{"formula": "TaCo2", "sg": "Fd-3m", "xc": "r²SCAN", "remark": "doubtful", "cell volume per atom [A^3/atom]": 12.8, "expt.": "volume 12.59 Å³/atom (diffraction)"}
{"formula": "Ni3C", "sg": "P6322", "case": "+2.25% biaxial strain in the (10-10) plane", "xc": "HSE06", "cell volume per atom [A^3/atom]": 9.7}